{"compound": "Co3B", "space_group": "Pnma", "method": "r2SCAN+rVV10", "electronic DOS in a window of about ±0.4 eV centered on the Fermi energy [states/eV per atom]": 0.804, "spin polarization ratio near the Fermi energy [%]": -63.18, "largest on-site spin moment [μB]": 1.481, "experiment": "ordered moment = 1.116 μB (for Co, saturation magnetization)"}